Compound; Symmetry; System; Theory; Remark; Result; measured
InGa2AlSb4; Pmm2, #25; -; DFT (PBEsol); -; computed E_LUMO − E_HOMO 0.147 eV; -
ordered Hf0.5Ti0.5Si(010) surface; Pmn21, #31; t_film = 13.3 Å; DFT (PBEsol); -; "average nearest-neighbor distance 2.489 Å; vertical distance between the film's topmost and bottommost nuclei 11.68 Å; shortest interatomic contact 2.389 Å"; -
sphalerite ZnTe; -; -; DFT (PBEsol); -; bulk modulus B0 51 GPa; bulk modulus 51 GPa (zincblende)
AgGa2; P4/mmm, #123; neutral Ga vacancy, Ga-rich case, periodic cell with 24 atoms; DFT-LDA; doubtful: it includes the strain energy of another functional's geometry; energy of formation 1.1 eV; -
HgZnSe2O8; Pm; -; SevenNet-l3i5 (machine-learned potential); -; E_f -0.7 eV/atom; -
BiSbTe3; -; Sn substituting for Bi in a sheet, 1 in 4; DFT (PBE); -; vacuum work function 5.0 eV; -
SiO2; -; film with its surfaces parallel to the (10-10) planes, ≈7-Å-thick layer; DFT (PBEsol); -; computed direct gap Eg,dir 2.110 eV; -
RuNi(110) surface; P4/mmm, #123; t_film = 9.2 Å; SevenNet-l3i5 (machine-learned potential); -; E_surf 2.2 J/m²; -
MnVO3; R3c, #161; -; r2SCAN meta-GGA; doubtful: two programs disagree under PBEsol; "unit-cell edge length c 13.69 Å; average distance from V to its 6 nearest neighbors 1.997 Å"; -
TaW(010) surface; Cmmm, #65; t_film = 9.1 Å; EAM (force field); -; E_surf 2.3 J/m²; -
rock-salt LaN; Fm-3m, #225; -; DFT (PBE); -; "lattice parameter along the a axis 5.305 Å; volumetric mass density 6.803 g/cc; average nearest-neighbor distance 2.653 Å; average distance from N to its 6 nearest neighbors 2.653 Å"; a = 5.27 Å (diffraction), density 6.73 g/cm³
wurtzite AlAs; -; Sn substitutional on As, 1 in every 18 substituted; PBE+D3(BJ); doubtful; "cell spin magnetic moment 0.491 μB; largest atomic spin magnetic moment 0.142 μB"; -
CsRbH4P2O8; Pm, #6; -; DFT (PBE); -; "average distance from Cs to its 17 nearest neighbors 3.357 Å; average distance from Rb to its 17 nearest neighbors 3.367 Å"; -
GaAl5N6; P31m; neutral N vacancy (site 3 of 3), 36-atom cell; HSE06@PBE; -; "computed maximum gap around the Fermi energy 2.935 eV; computed E_LUMO − E_HOMO 0.637 eV; cell spin magnetic moment 0.999 μB; largest atomic spin magnetic moment 0.128 μB"; -
BAs; I-4m2, #119; C substitutional on B, biaxial ε∥ = -0.8% on (001), 6.25% C; PW91; doubtful; "cell spin magnetic moment 0.000 μB; largest atomic spin magnetic moment 0.000 μB"; -
HfSiSe; P4/nmm, #129; -; PET-OMat-S (machine-learned potential); -; V/N 18 Å³/atom; volume 18.27 Å³/atom (diffraction)
wurtzite MgO(10-10) surface; -; t_film = 14.3 Å; DFT-LDA; -; electron affinity χ 2.8 eV; MgO (rocksalt, Fm-3m): electron affinity 0.85 eV (300 K)
SnCdSSe; R3m; sheet, 1 layer; rev-vdW-DF2; -; computed direct gap Eg,dir 1.004 eV; -
SnPbGe2; P-4m2, #115; P substitutional on Ge, doped with 6.25% phosphorus; DFT (PBE); -; D(E) averaged from about 0.4 eV below to about 0.4 eV above EF 0.150 states/eV per atom; -
CeLaAl2Si2; Imm2; (010) surface, 4.3 Å film; DFT (PBEsol); -; vacuum work function 3.1 eV; -
ScIr3; -; film with its surfaces parallel to the (111) planes, thickness ≈ 9 Å, Ti substituted for the outermost Sc; DFT (PBE); -; vacuum work function 4.9 eV; -
Cs2NaInCl6(110) surface; Fm-3m, #225; t_film = 11.1 Å; DFT (PBEsol); -; computed bandgap 3.0 eV; bulk Cs2NaInCl6 (Fm-3m): optical gap 4.9 eV (powder, UV-vis absorption)
wurtzite MgTe(10-10) surface; -; t_film = 16.0 Å; r2SCAN meta-GGA; -; electron affinity χ 3.1 eV; -
In4Al4S3Se5; Pm; -; PBE+D3(BJ); -; reciprocal of the direction-averaged inverse hole effective mass 0.342 mₑ; -
wurtzite GaSb(11-20) surface; -; t_film = 12.8 Å; DFT-LDA; -; electron affinity χ 4.2 eV; GaSb (cubic, F-43m): electron affinity 4.06 eV (300 K)
GaAlO3; R-3; -; DFT (PBEsol); -; computed bandgap 3.7 eV; GaAlO3 (alloy, R-3c): band gap 6.45 eV (film, XPS energy-loss onset)
AuZr2; I4/mmm; (001) surface, 5.7 Å film; DFT-LDA; -; D(E) averaged from about 0.2 eV below to about 0.2 eV above EF 1.786 states/eV per atom; -
HfZrCN; R3m, #160; -; DFT (PBE); -; "lattice parameter along the a axis 3.269 Å; unit-cell edge length c 16.05 Å"; -
LaCoSi(100) surface; P4/nmm, #129; t_film = 8.0 Å; DFT-LDA; -; D(E) averaged from about 0.2 eV below to about 0.2 eV above EF 0.573 states/eV per atom; -
LaAu3SiAl; P2/m; -; DFT-LDA; -; D(E) averaged from about 0.4 eV below to about 0.4 eV above EF 0.385 states/eV per atom; -
InAlNSb; P3m1; neutral Sb-on-Al antisite, 36-atom cell, from the pure elements; PET-OMAD-S (machine-learned potential); -; energy of formation 1.8 eV; -
K2NaCl3(110) surface; I4/mmm, #139; t_film = 12.4 Å; HSE06@PBE; -; ionization potential (IP) 7.3 eV; -